LaO3Sc (P3m1); HSEsol; computed band gap E_g 5.11 eV; vs observed: LaO3Sc (Pnma): band gap = 6.0 eV (onset of optical conductivity)
Ba4O12PbSnZr2 (I4/mmm); HSEsol; computed band gap E_g 2.65 eV
Ge (Cmcm); DFT-PBEsol (remark: doubtful: the gap is so narrow that the bands may be crossed or inverted); computed band gap E_g 0.03 eV
MoTe4W (P-3m1); HSE06@PBE; computed band gap E_g 1.13 eV
Zn6CN2Te (Pmn21), +3.6% biaxial strain in the (100) plane, other dimensions held; DFT-PBEsol; computed band gap E_g 0.63 eV
Ga5Pb3 (C222); MS2; computed band gap E_g 0.00 eV
NbPBr (P-6m2), +0.75% biaxial strain in the (0001) plane; rev-vdW-DF2; computed band gap E_g 0.00 eV
SnGeSi4N8 (Pm), +3% uniaxial strain along [001]; GFN1-xTB (tight binding); computed band gap E_g 1.57 eV